| Formula | Symmetry | Case | experiment | Functional | Calculated E_gap [eV] |
|---|---|---|---|---|---|
| CaCu | R-3m | - | - | PBEsol | 0.0 |
| MoGeSi | C2/c, #15 | - | - | mBEEF | 0.0 |
| NaLaLiInCl₆ | R3, #146 | - | - | HSE06 | 4.6 |
| intermetallic Al₃Ti₃In₂ | Amm2, #38 | in the Mg₃Ti₃In₂ lattice | - | HSE06 | 0.0 |
| intermetallic Au₄Li | I4/mmm, #139 | - | - | HSE06 | 0.0 |
| intermetallic MnAl | Pm3̄m, #221 | biaxial ε∥ = +2%, (111) plane | - | TPSS | 0.0 |
| ordered AlP₀.₂₅As₀.₂₅Sb₀.₅ | I4̄, #82 | - | - | HSE06 | 1.8 |
| WMoRu5Cu | Amm2 | - | - | r²SCAN | 0.0 |
| ordered Sr₂MgSb₀.₅As₁.₅ | Cm, #8 | - | - | HSE06 | 1.5 |
| hexagonal InGaO₃ | P6₃/mmc, #194 | applied [0001]–[112̄0] shear of +1.5% | unstrained InGaO3 (β-Ga2O3 type, C2/m): band gap 3.3 eV (approximate) | HSE06 | 3.3 |
| NbS2 | R3m | on the lattice of NbSe2 | unstrained NbS2 (P63/mmc): band gap 0 eV (a metal, no gap) | HSEsol | 0.0 |
| intermetallic Sc₄Pd₃PtBi₄ | P4̄3m, #215 | in the Gd₄Pd₃PtBi₄ lattice | - | TASK | 0.0 |
| Na₃GaI₄ (sodium gallium iodide) | I4/mmm, #139 | - | - | HSE03 | 2.5 |
| tetragonal PbTiO3 | P4mm | - | - | HSE06 | 3.2 |
| CdIn₂GeSbAs₃ | Cm, #8 | +1.5% [010] uniaxial strain, lateral dimensions fixed | - | HSE06 | 0.2 |
| intermetallic TiNiCuAl | F4̄3m, #216 | under 8 GPa pressure | - | r²SCAN | 0.0 |